First-principles data

CsBiN [C2/m], +2% biaxial strain in the (010) plane
functional: r2SCAN+SOC
V/N: 38.6 Å3/atom

InGa2Sb3 [I-4m2, No. 119]
functional: PBEsol
Voigt–Reuss–Hill shear modulus: 25.87 GPa
Young's modulus (Voigt–Reuss–Hill average): 65.82 GPa
C11: 86.08 GPa
C12: 21.90 GPa
C13: 36.12 GPa
C33: 73.19 GPa

MgZrAg [P63/mmc]
functional: PBEsol
V/N: 19.1 Å3/atom

Ba4CaTe5 [I4/mmm]
functional: PET-OMat-S+D3(BJ) (machine-learned potential)
V/N: 40.7 Å3/atom

Sn3TeS3Se2 [P3m1, No. 156]
functional: r2SCAN+D3(BJ)
lowest optical-branch frequency at the BZ center (negative for an imaginary mode): 17.85 cm-1

Pb5Se4Te [R3m], on the lattice of Hg5Se4Te
functional: r2SCAN
average nearest-neighbour interatomic distance: 2.784 Å
mean distance between the lead site and the 4 closest atoms: 2.832 Å

Al3Y2GaN6 [P-6m2]
functional: r2SCAN
conduction-band effective mass: 0.22 m₀

CsCoS2 [Immm, No. 71], uniaxially strained by -3.6% along [001]
functional: r2SCAN
a: 5.419 Å
unit-cell parameter b: 7.244 Å
c-axis lattice parameter: 11.71 Å
theoretical density: 3.699 g/cm^3
average nearest-neighbour interatomic distance: 2.524 Å
minimum first-shell distance around Cs: 3.441 Å

Hf2Sn [Fmmm, No. 69]
functional: PBEsol
remark: doubtful: it relaxed to a cell whose proportions differ from the given one's by over 8%
V/N: 21.2 Å3/atom

Te5Se3O16 [Pm]
functional: r2SCAN+D4
heat of formation: -0.94 eV atom⁻¹

Cd6Te3S2Se [Cm, No. 8]
functional: Stillinger-Weber (force field)
S-wave velocity of the polycrystalline material: 2.170 km s⁻¹
Debye temperature from elastic constants: 232.4 K

Pb4ZnS3Se2 [I4mm, No. 107]
functional: r2SCAN
theoretical density: 7.236 g/cm^3
average nearest-neighbour interatomic distance: 2.660 Å
a: 4.222 Å
c-axis lattice parameter: 29.57 Å
mean distance between the zinc site and the 6 closest atoms: 2.801 Å

BeTa [Cmcm], on the lattice of BeZr
functional: v2-sregTM
electronic density of states near the Fermi level (within about 0.2 eV): 0.710 states/eV per atom
mean carrier speed at the Fermi energy: 4.381 10⁵ m/s

Zn3PI3 [Pm, No. 6]
functional: PBEsol
conduction-band effective mass: 0.17 m₀

α-Sn [Fd-3m], at 2 GPa
functional: r2SCAN
V/N: 34.0 Å3/atom
experiment: Sn (Fd-3m) at ambient pressure: volume = 34.19 Å³/atom (diffraction)

TiRhPt [Imm2]
functional: HSE06
heat of formation: -0.86 eV atom⁻¹

MgScIrRh [F-43m, No. 216]
functional: PBEsol+DMFT
theoretical bandgap: 0.00 eV

L10 NiFe [P4/mmm], +1% biaxial strain in the (110) plane
functional: r2SCAN
net magnetic moment μ: 1.76 μB per atom
experiment: unstrained Fe0.5Ni0.5 (alloy, Fm-3m): saturation moment per atom = 1.65 μB (magnetisation)

Sc2AuIn [P4/mmm, No. 123], under 2 GPa pressure
functional: PBEsol
lowest optical-branch frequency at the BZ center (negative for an imaginary mode): 78.73 cm-1

Ti6Zn2AlIn3 [I4mm]
functional: PBEsol
heat of formation: -0.24 eV atom⁻¹

hafnium(IV) nitride [C2/m, No. 12]
functional: PBEsol
heat of formation: -1.82 eV atom⁻¹

Mg2CuN2 [C2/m, No. 12]
functional: HSE06
heat of formation: -0.27 eV atom⁻¹

TiV2Ga3 [Cmmm, No. 65], uniaxially strained by +1.2% along [010]
functional: PBEsol
lowest optical-branch frequency at the BZ center (negative for an imaginary mode): 172.3 cm-1

WSeCl4 [P-1, No. 2]
functional: LDA
remark: doubtful: it includes the strain energy of another functional's geometry
heat of formation: -0.88 eV atom⁻¹

CaAgSeBr [R-3m, No. 166], same cell size and shape as CaAgSeI
functional: r2SCAN+D3(BJ)
remark: without LO-TO splitting
highest optical phonon frequency at Γ: 236 cm-1

ordered Hf0.5Zr0.5Co2 [F-43m, No. 216]
functional: HSEsol
electronic density of states near the Fermi level (within about 0.2 eV): 0.823 states/eV per atom

Ni2GaSi [P4/mmm, No. 123]
functional: PBEsol
Debye temperature from elastic constants: 378.3 K

SrPtGe3 [I4mm, No. 107], same cell size and shape as SrNiGe3
functional: r2SCAN
electronic density of states near the Fermi level (within about 0.2 eV): 0.289 states/eV per atom

WIrRh2 [Cmcm, No. 63]
functional: r2SCAN
average bond length from Rh to its 12 closest atoms: 2.716 Å

BaGe3Si [I4mm, No. 107]
functional: HSE06
theoretical bandgap: 0.00 eV

AlTe [R-3m], started as C2/m
functional: rev-vdW-DF2
ΔE relative to R3m: 2.12 meV atom⁻¹

PdO2F2 [P-1, No. 2]
functional: r2SCAN+rVV10
lowest optical-branch frequency at the BZ center (negative for an imaginary mode): 135.5 cm-1